Simulation summary

Compound; Symmetry; Case; measured; Theory; Volume per atom [A^3/atom]
In1 K1 O2; P6_3/mmc; under biaxial strain of +2% in the (11-20) plane; -; r2SCAN+D4; 14.8
rhombohedral BaTiO3; R3m; under biaxial strain of -1.6% in the (11-20) plane; unstrained BaTiO3 (R3m): volume = 12.85 Å³/atom (diffraction); DFT-LDA; 12.1
Co1 P2 Si1; C2; -; -; MACE-MPA-0 (machine-learned potential); 16.4
Se3 Sn2; R-3m; -; -; optB88-vdW; 26.7
Ca1 K1 Sb1; P6_3/mmc; -; -; DFT-LDA; 29.7
SiSn; Imm2; -; -; GFN1-xTB (tight binding); 28.7
N2 Sc1 Ta1; P6_3/mmc; -; -; DFT (PBEsol); 10.5
Cu1 Mg1 Sc1 Zn1; F-43m; -; -; hybrid DFT (HSE06); 17.1